compound  symmetry  case  functional  remark  result  expt.
Ba3Hf2O7  I4/mmm  -  HSE  -  calculated smallest direct gap 5.276 eV  -
NaCd2AlS4  I-42m  fixed AgCd2AlS4 cell  DD-RSH-CAM  -  calculated smallest direct gap 4.150 eV  -
AgCuIn2Se4  I-4  at 4 GPa  r²SCAN  -  calculated smallest direct gap 0.254 eV  AgCuIn2Se4 (alloy, I-42d): band gap = 1.09 eV (film, 300 K, optical transmission)
2H-WS2  P63/mmc  +0.75% strain applied along the [11-20] axis  HSE06+D3(BJ)  -  calculated smallest direct gap 2.201 eV  unstrained WS2 (P63/mmc): smallest direct gap = 1.98 eV (300 K, A exciton transition energy, exciton binding not added)
Na2LaBiTeS3  Pm  -  r2SCAN+rVV10+SOC  -  calculated smallest direct gap 1.748 eV  -
vacancy-ordered double perovskite Cs2TeI6  -  -  DD-r2SCANH  -  calculated smallest direct gap 2.865 eV  -
InAl3P4  Amm2  -  BEEF-vdW  -  calculated smallest direct gap 1.696 eV  -
Cu2ZnGeSeSTe2  Cm  on the lattice of Cu2ZnSiSeSTe2  HSE  doubtful  calculated smallest direct gap 0.606 eV  -
MgCdHg4Te6  P3m1  +1% (0001) biaxial strain  HSE  -  calculated smallest direct gap 0.386 eV; energy relative to the unstrained cell 1.578 meV/atom; mean in-plane stress, positive in tension 0.753 GPa  -
Mg4Se3Te  R3m  -  HSE  -  calculated smallest direct gap 2.426 eV  -
Zr2SnS5Se  P3m1  external pressure of 2 GPa  HSE06+D3(BJ)  -  calculated smallest direct gap 1.823 eV  -
Cd2GeSe4  I-4  -  HSE  -  calculated smallest direct gap 1.927 eV  -